First-principles data

Compound & Space group & System & Method & Remark & Result & measured \\
\hline
LuTe & P-6m2 & - & PBEsol & - & N(E) within ~0.2 eV of E$_{F}$ 0.988 states/eV per atom; ⟨v$_{F}$⟩ 3.795 10⁵ m/s; G$_{VRH}$ 42.95 GPa; polycrystalline Young's modulus (Hill) 106.9 GPa; C$_{11}$ 101.9 GPa; C$_{12}$ 43.53 GPa & - \\
Na7BiO6 & R3 & - & GW (G0W0 from r²SCAN) & - & calculated VBM–CBM gap 3.26 eV & - \\
BiLi$_{2}$Rb & #225 & - & PET-OMAD-S (machine-learned potential) & - & longitudinal wave velocity of the polycrystalline aggregate 2.485 km s⁻¹; polycrystalline shear wave velocity 1.216 km s⁻¹; elastic Debye temperature θ$_{D}$ 137.3 K & - \\
SnCdLi$_{2}$S$_{4}$ & #121 & +3% biaxial strain in the (001) plane & RS-DDH & - & calculated lowest direct bandgap 3.156 eV & unstrained SnCdLi2S4 (orthorhombic, Pmn21): band gap = 3.26 eV \\
MoW3 & Immm & +2% biaxial strain in the (010) plane & optB88-vdW & - & N(E) within ~0.2 eV of E$_{F}$ 0.507 states/eV per atom; ⟨v$_{F}$⟩ 7.020 10⁵ m/s; strain energy E$_{s}$ 18.99 meV/atom; mean in-plane stress σ$_{∥}$ (positive = tensile) 9.035 GPa & - \\
zinc-blende BeS & F-43m & -1.5% biaxial strain in the (001) plane & r²SCAN & - & theoretical density 2.402 g/cm³; ⟨d$_{NN}$⟩ 2.097 Å; shortest Be–neighbor distance in the first coordination shell 2.097 Å; longest Be–neighbour distance in the first coordination sphere 2.097 Å; strain perpendicular to the (001) plane 1.158 % & unstrained BeS (ZnS type, F-43m): density = 2.36 g/cm³ \\
Fe3Ni3SbAs2 & P-62m & - & r²SCAN & not the ground state & theoretical density 8.241 g/cm³; ⟨d$_{NN}$⟩ 2.430 Å; a-axis length 6.043 Å; c-axis length 3.920 Å; avg. distance from As to its 9 NNs 2.529 Å; avg. distance from Sb to its 9 NNs 2.545 Å & - \\
Cd3Sb2 & P-3m1 & - & SCAN & - & V/N 26.7 Å³ per atom & - \\
CuCeGe & #194 & +1.6% biaxial strain in the (0001) plane & AM05+SOC & - & N(E) within ~0.2 eV of E$_{F}$ 2.942 states/eV per atom; maximum local spin moment 0.618 μ_B; maximum magnitude of the site-projected orbital moment 0.430 μ_B & unstrained CuCeGe (P63/mmc): ordered moment = 1.11 μB (for Ce, 1.5 K, neutron powder diffraction) \\
PtAl4 & R-3m & - & SevenNet-l3i5 (machine-learned potential) & - & lowest zone-centre optic mode frequency (negative when imaginary) 54.42 1/cm & - \\
SiGe$_{7}$ & #146 & - & PBEsol & - & N(E) within ~0.2 eV of E$_{F}$ 0.237 states/eV per atom & - \\
ZnCu$_{2}$Sc$_{3}$ & #123 & -1% uniaxial strain along [110] & MACE-MPA-0 (machine-learned potential) & - & lowest zone-centre optic mode frequency (negative when imaginary) 89.51 1/cm & - \\
AlW$_{2}$ & #140 & - & HSE06 & without LO-TO splitting & highest Γ-point phonon frequency 550 1/cm & - \\
B$_{7}$NP$_{6}$ & #119 & - & LDA & - & m$_{e}$* 0.34 m₀ & - \\
SnSrO$_{3}$ & #148 & - & PET-OMAD-S (machine-learned potential) & without LO-TO splitting & highest Γ-point phonon frequency 591 1/cm & - \\
As$_{3}$BN$_{4}$ & #215 & - & HSE06 & - & E$_{form}$ 1.03 eV/atom & - \\
NiSi$_{2}$P$_{3}$ & #44 & +2% uniaxial strain along [100] & LDA & - & V/N 16.7 Å³ per atom & - \\
Al$_{3}$AuRu$_{2}$ & #65 & - & r²SCAN-L & doubtful: it includes the strain energy of another functional's geometry & E$_{form}$ -0.63 eV/atom & - \\
Ga$_{4}$In$_{3}$P$_{6}$As & #160 & - & DSH & - & calculated lowest direct bandgap 1.636 eV & - \\
NaScW2O8 & I-4 & - & HSE06 & - & calculated VBM–CBM gap 4.92 eV & - \\
NbS & P-6m2 & - & MACE-MPA-0 (machine-learned potential) & - & V/N 15.5 Å³ per atom & volume = 15.55 Å³/atom (diffraction) \\
ordered Zr$_{3}$In$_{0.5}$Ga$_{0.5}$ & Pm-3 & - & PBEsol & - & Hill-averaged Poisson ratio 0.286; longitudinal wave velocity of the polycrystalline aggregate 4.952 km s⁻¹; polycrystalline shear wave velocity 2.712 km s⁻¹; elastic Debye temperature θ$_{D}$ 327.1 K & - \\
alpha-quartz GeO$_{2}$ & #152 & - & WC & - & V/N 13.3 Å³ per atom & volume = 13.54 Å³/atom (298 K, diffraction) \\
MoWO6 & P-1 & - & r²SCAN & - & m$_{e}$* 0.82 m₀ & - \\